InGa3Te4 (P3m1, no. 156) | PBEsol | calculated band gap: 0.00 eV
manganese disulfide (MnS2) (Fd-3m, no. 227), magnetic moments reversed on every other (001) plane | PBE (remark: doubtful: it includes the strain energy of another functional's geometry) | energy relative to the ferromagnetic start: 44.79 meV per Mn atom
PdNiGeSi (P2_1/m, no. 11) | PBEsol | mean distance from the Pd site to its 10 nearest neighbours: 2.633 Å
rock salt vanadium nitride (Fm-3m, no. 225) | LDA | Poisson's ratio (Hill average): 0.283 | longitudinal speed of sound in a polycrystal: 9.678 km/s | transverse speed of sound in a polycrystal: 5.322 km/s | elastic Debye temperature: 870.5 K; vs measured: Debye temperature 420 K (calorimetric); VN (Fm-3m): Poisson's ratio 0.256 (film, VRH average of measured elastic constants)
BaAg2O2 (I4_1/amd, no. 141) | PBEsol | hole mass (harmonic mean over directions): 0.561 m_e
Ga2PAs (R3m, no. 160) | PBEsol | calculated smallest direct gap: 0.948 eV; vs measured: GaP0.5As0.5 (alloy, F-43m): smallest direct gap 2.04 eV (polycrystal, 1e+17 carriers per cm³, 300 K, electroreflectance)
ZnCd2Hg3S3Te3 (Cm), +1% biaxial strain in the (001) plane | r²SCAN | volume: 29.7 Å³ per atom
Ge2STe (Cm, no. 8), -3% (100) biaxial strain, out-of-plane dimension fixed | MACE-MPA-0 (machine-learned potential) | energy relative to the unstrained cell: 14.38 meV/atom | mean in-plane stress, positive in tension: -3.263 GPa